DFT results

- D022 TaAl3: optB86b-vdW electronic density of states near the Fermi level (within about 0.4 eV) 0.182 states/eV per atom
- Heusler MnCo2Ge, Ni-for-Mn substitution, sublattice concentration 1/8: r2SCAN substitution energy 0.69 eV
- La3S4 in I-43d, no. 220: r²SCAN+SOC (remark: doubtful: the average over energy may be far from the value at the Fermi level itself, and can even change the other way) electronic density of states near the Fermi level (within about 0.4 eV) 0.673 states/eV per atom
- C15 PuIr2, Ca-for-Pu substitution, sublattice concentration 1/8: r2SCAN electronic density of states near the Fermi level (within about 0.4 eV) 1.315 states/eV per atom, spin polarization near the Fermi level 62.65 %, total spin moment per cell 33.26 Bohr magnetons, largest local spin magnetic moment μ_spin 4.862 Bohr magnetons
- Ca4La3YIr4Zn4 in C2, no. 5: r²SCAN+SOC (remark: doubtful: it includes the strain energy of another functional's geometry) enthalpy of formation -0.52 eV atom⁻¹
- In4N2PAs in P1, no. 1, S-for-N substitution (site 1 of 2), sublattice concentration 1/8: vdW-DF-cx (remark: doubtful: it includes the strain energy of another functional's geometry) substitution energy -1.90 eV
- Ag6SiSO8 in I41/amd, no. 141, Na-for-Ag substitution (5-fold site), sublattice concentration 1/12: r2SCAN calculated max. energy gap near EF 1.031 eV, calculated occupied-unoccupied gap 0.445 eV
- RuO2 in Pa-3, no. 205, Si-for-O substitution, 12.5% Si-doped: r²SCAN+rVV10 electronic density of states near the Fermi level (within about 0.4 eV) 0.716 states/eV per atom
- MgCd6ZnSe8 in I-4m2, no. 119, neutral vacancy on the Se sublattice (next to 3 Cd and 1 Mg), 32-atom cell, μi = μi(pure element): vdW-DF3-opt2 (remark: doubtful: it includes the strain energy of another functional's geometry) defect formation energy 2.60 eV
- SrO2 in Cmcm, no. 63: r2SCAN mean atomic volume 17.4 Å3/atom; vs experiment: SrO2 (I4/mmm): volume 13.76 Å³/atom (diffraction)
- Zr3Pt2NiAl3 in P-62m: MS0 mean atomic volume 17.0 Å3/atom
- GeSiC in I-4m2, no. 119, As-for-Si substitution, sublattice concentration 1/10: r2SCAN substitution energy 1.44 eV
- AsSe2 in C2/m, no. 12, nanosheet, 1L: HSE06+D3 valence band maximum below the vacuum level 5.35 eV
- Y5Ru2O12 in C2/m, Fe substituting for Ru, 1 in 4: HSE06 calculated max. energy gap near EF 1.942 eV, calculated occupied-unoccupied gap 1.942 eV
- ZrNbRuC(11-20) in P-6m2, no. 187, 4.7-Å-thick slab: r2SCAN electronic density of states near the Fermi level (within about 0.2 eV) 0.728 states/eV per atom
- W6Ag in R-3, no. 148: PBEsol mean atomic volume 15.8 Å3/atom